Calculated properties

DFT (LDA) gives Na4H3I (Pm-3m) a harmonic mean of the directional hole effective masses of 1.171 mₑ, a VRH shear modulus G of 13.73 GPa, a VRH Young's modulus of 33.89 GPa, a highest Γ-point phonon frequency of the simulation cell of 522.8 cm^-1, a Poisson's ratio (Hill) of 0.234 and a v_L (polycrystal) of 4.262 km s⁻¹. DFT (PBEsol) gives B3 AlP (-1% biaxial strain in the (001) plane) a harmonic mean of the directional hole effective masses of 0.347 mₑ, a strain energy of 1.686 meV/atom and an average in-plane stress (tensile positive) of -1.294 GPa. DFT (r2SCAN) gives Li4I3Cl (Pm-3m) (remark: doubtful) a harmonic mean of the directional hole effective masses of 0.956 mₑ. RPBE predicts that InAlP2 (P3m1) has a harmonic mean of the directional hole effective masses of 0.316 mₑ. PW91 gives cubic perovskite BaSnO3 (at 20 GPa) (remark: doubtful) a harmonic mean of the directional hole effective masses of 0.972 mₑ. DFT (PBEsol) predicts that rutile GeO2 has a harmonic mean of the directional hole effective masses of 1.262 mₑ, a VRH shear modulus G of 133.4 GPa, a VRH Young's modulus of 335.5 GPa, a C11 of 296.0 GPa and a C12 of 172.2 GPa. In experiments on it, the shear modulus is 150.8 GPa (rutile structure, 298 K, isotropic average), the Young's modulus is 378 GPa (tetragonal, isotropic average), the C11 is 337.2 GPa (single crystal, ultrasonics) and the C12 is 188.2 GPa (single crystal, ultrasonics). DFT (PBE) predicts that tetragonal perovskite PbTiO3 (+2% biaxial strain in the (001) plane) has a harmonic mean of the directional hole effective masses of 0.502 mₑ. DFT (PBEsol) gives Ga2AlSb3 (I-4m2) a harmonic mean of the directional hole effective masses of 0.064 mₑ. DFT (PBEsol) predicts that CdPbS2 (P-4m2) has a harmonic mean of the directional hole effective masses of 0.779 mₑ. DFT (PBEsol) predicts that fluorite-type PbF2 (remark: doubtful) has a harmonic mean of the directional hole effective masses of 4.837 mₑ. DFT (PBEsol) predicts that B1 MgO has a harmonic mean of the directional hole effective masses of 0.842 mₑ, a VRH shear modulus G of 124.9 GPa, a VRH Young's modulus of 296.4 GPa, a C11 of 291.9 GPa and a C12 of 90.32 GPa. In the lab, it shows a shear modulus of 131 GPa, a Young's modulus of 310 GPa (ceramic, typical value), a C11 of 286 GPa (single crystal, 293 K, ultrasonic) and a C12 of 95.1 GPa (rock salt, single crystal, 300 K, Brillouin light scattering with XRD). AM05 predicts that zincblende AlAs (F-43m) (-3.6% uniaxial strain along [110], other dimensions held) has a harmonic mean of the directional hole effective masses of 0.245 mₑ, a strain energy of 12.90 meV/atom and an applied uniaxial stress (σ > 0 for tension) of -5.102 GPa. DFT (LDA) gives half-Heusler ZrCoSb (F-43m) (on the lattice of ZrCoBi) a harmonic mean of the directional hole effective masses of 1.258 mₑ and a highest spin magnetic moment among all atomic sites of 0.000 Bohr magnetons. optB86b-vdW predicts that rocksalt SrSe (Fm-3m) has a harmonic mean of the directional hole effective masses of 0.420 mₑ. DFT (PBEsol) gives In2GaN3 (I4/mmm) (remark: doubtful: the gap is so narrow that the bands may be inverted) a harmonic mean of the directional hole effective masses of 0.872 mₑ. r2SCAN+rVV10 gives Ca3NSb (Pm-3m) a harmonic mean of the directional hole effective masses of 0.205 mₑ. DFT (PBEsol) gives GaAlP2 (P-4m2) a harmonic mean of the directional hole effective masses of 0.269 mₑ, a VRH shear modulus G of 49.18 GPa, a VRH Young's modulus of 124.0 GPa, a C11 of 161.7 GPa and a C12 of 34.19 GPa. PBE+D3(BJ) gives NaInO2 (R-3m) (remark: doubtful) a harmonic mean of the directional hole effective masses of 1.475 mₑ. DFT (r2SCAN) gives InGaAl2N4 (I-4) (remark: doubtful) a harmonic mean of the directional hole effective masses of 0.552 mₑ. LAK gives Al2PSb (P-4m2) (+1.5% uniaxial strain along [001]) a harmonic mean of the directional hole effective masses of 0.264 mₑ, a strain energy of 1.461 meV/atom and an applied uniaxial stress (σ > 0 for tension) of 1.249 GPa. SCAN gives B1 NaCl (at 8 GPa) a harmonic mean of the directional hole effective masses of 1.083 mₑ. LAK gives ScAlN2 (C2/m) a harmonic mean of the directional hole effective masses of 0.510 mₑ. DFT (PBEsol) predicts that Pb2SSe (P3m1) has a harmonic mean of the directional hole effective masses of 0.259 mₑ, a C11 of 55.26 GPa, a C12 of 57.32 GPa, a C13 of 10.20 GPa and a C33 of 72.64 GPa. TASK predicts that β-cristobalite SiO2 (I-42d) (+2% uniaxial strain along [001], other dimensions held) has a harmonic mean of the directional hole effective masses of 2.300 mₑ.